crystal & symmetry & case & lab value & theory & result \\
\hline
Fe12V5O30P & C2, No. 5 & - & - & r2SCAN+U & magnetic moment per atom 0.00 μB/atom \\
ZrY4Si & Cmcm, No. 63 & - & - & r2SCAN & ρ_calc 4.68 g cm⁻³; energy above the convex hull of competing phases 51 meV/atom; cohesion energy 4.80 eV/atom; density of states at the Fermi energy 0.86 per eV per atom \\
GaAuBaSe3 & P4/nmm, No. 129 & - & - & r2SCAN & mean atomic volume 28.1 Å3/atom \\
ReYNSeF2 & Immm, No. 71 & - & - & r2SCAN+rVV10 & E_form -2.10 eV/atom \\
OsSe6 & P-1, No. 2 & - & - & r2SCAN+rVV10 & ρ_calc 7.12 g cm⁻³; energy above the convex hull of competing phases 157 meV/atom; cohesion energy 3.51 eV/atom; density of states at the Fermi energy 0.18 per eV per atom \\
Ga5Ge2Bi & C2/m, No. 12 & - & - & r2SCAN & magnetic moment per atom 0.00 μB/atom \\
Ti3BO & Cmcm, No. 63 & (023) surface & - & r2SCAN & workfunction 4.09 eV \\
gamma-CuCl & - & - & shear modulus = 8.78 GPa (zincblende, Hill average from single-crystal stiffnesses, ultrasonic pulse), Young's modulus = 24.8 GPa & r2SCAN & shear modulus 9 GPa; elastic modulus 27 GPa \\
TaAgSb2S6 & Pmc2_1, No. 26 & - & - & r2SCAN+rVV10 & ρ_calc 5.22 g cm⁻³; cohesion energy 4.08 eV/atom \\
Ta2Se5 & P2_1/m, No. 11 & - & - & r2SCAN+rVV10 & ρ_calc 8.13 g cm⁻³; energy above the convex hull of competing phases 42 meV/atom; cohesion energy 5.11 eV/atom; density of states at the Fermi energy 0.24 per eV per atom \\
Ti7Ge & Ama2, No. 40 & - & - & r2SCAN & largest atomic magnetic moment 0.51 Bohr magnetons; saturation magnetic polarisation Js 0.03 T; spin polarization ratio at the Fermi energy (absolute value) 8 % \\
Pd5V & Cmmm, No. 65 & double counting: fixed, bands: pbesol, kelvin: 600 & - & PBEsol+DMFT at 600 K with a fixed double counting & DMFT magnetic-ion character of the band-edge states (lesser of the two edge values, 0 if there is no gap or a broad band defines it) 0.00 % \\
NaLi3Hg2O4 & Pm & (011) surface & - & r2SCAN & E_surf 0.42 J/m² \\
CoMnSe3 & P-3 & - & - & r2SCAN+rVV10 & ρ_calc 6.13 g cm⁻³; energy above the convex hull of competing phases 50 meV/atom; cohesion energy 3.85 eV/atom; density of states at the Fermi energy 0.23 per eV per atom \\
CrPa2Si2 & Cmmm, No. 65 & - & - & r2SCAN & magnetic moment per atom 0.00 μB/atom \\
Al4GeO8 & Cmm2, No. 35 & - & Al4GeO8 (phase not stated): density = 3.63 g/cm³ & HSE06 & calculated direct band gap 6.04 eV; ρ_calc 4.30 g cm⁻³; energy above the convex hull of competing phases 68 meV/atom \\
MoNbC & Fdd2, No. 43 & - & - & r2SCAN+DMFT at 600 K with a fixed double counting, paramagnetic & DMFT bandgap Eg in the PM phase 0.0 eV; DMFT mass renormalization 1.10; coefficient of the T-linear electronic heat capacity per formula unit in DMFT 3.4 mJ/(mol K²); largest DMFT instantaneous on-site magnetic moment (z component) 1.75 Bohr magnetons; largest screened local moment along one axis from paramagnetic DMFT 0.10 Bohr magnetons \\
Co3Ni4 & Cmcm & - & - & r2SCAN & ρ_calc 9.21 g cm⁻³; energy above the convex hull of competing phases 5 meV/atom; cohesion energy 4.70 eV/atom; density of states at the Fermi energy 0.66 per eV per atom \\
AgSbTeS & Pnma, No. 62 & - & - & vdW-DF3-opt2 & energy above the convex hull of competing phases 57 meV/atom \\
AlPt3O2 & P3m1, No. 156 & - & - & r2SCAN & magnetic moment per atom 0.00 μB/atom \\
sapphire (Al2O3) & - & - & volume = 8.50 Å³/atom (diffraction), bulk modulus = 254 GPa (corundum, adiabatic) & AFQMC on the volume (with the RPA's size correction) & V0 (AFQMC) 8.57 Å3/atom; volume correction ΔV/V from AFQMC 0.8 %; AFQMC bulk modulus 249 GPa \\
α-Ge3N4 & - & - & - & HSE06 & calculated bandgap energy 3.80 eV \\
n = 2 Ruddlesden–Popper Ti2Sr3O7 & - & - & - & the RPA on formation and cohesion (on r2SCAN's orbitals) & E_coh (RPA) 5.94 eV/atom \\
HfEuF7 & P2_1, No. 4 & - & - & PBEsol & f-electron excitation energy to the unoccupied bands in the Hubbard-I approximation 9.5 eV \\
RuCoLaBaO6 & P-1, No. 2 & - & - & r2SCAN+U & shear modulus 41 GPa; elastic modulus 112 GPa \\
Mn7Nb4Zr2 & R-3m, No. 166 & (20-25) surface, spin polarization neglected & - & PBEsol & E_surf 3.08 J/m² \\
In2CdSiAs4 & I-42m, No. 121 & - & - & r2SCAN+rVV10 & bulk elastic modulus 65 GPa \\
ZrSe2S & Pnma & - & - & G0W0 from r2SCAN (with r2SCAN's spin-orbit coupling added) & smallest direct bandgap in single-shot GW (G₀W₀) with spin–orbit effects 1.68 eV; calculated difference between the direct and fundamental band gaps (G0W0+SOC) 0.13 eV \\
Mg3Cs2Te4 & Ibam, No. 72 & - & - & HSE06 & calculated bandgap energy 3.40 eV \\
Au2Zn2O3 & I4_1/amd, No. 141 & - & - & r2SCAN & magnetic moment per atom 0.00 μB/atom \\
MgTe & Cmc2_1, No. 36 & - & MgTe (F-43m): band gap = 3.5 eV (quoted in the Experimental column of Table 1); MgTe (phase not stated): band gap = 3.6 eV & HSE06 & calculated direct band gap 2.52 eV; calculated fundamental gap including spin–orbit effects 1.80 eV \\
NbC & P6_3/mmc, No. 194 & spin polarization neglected & NbC (Fm-3m): bulk modulus = 320 GPa (298 K, isothermal) & r2SCAN & bulk elastic modulus 305 GPa \\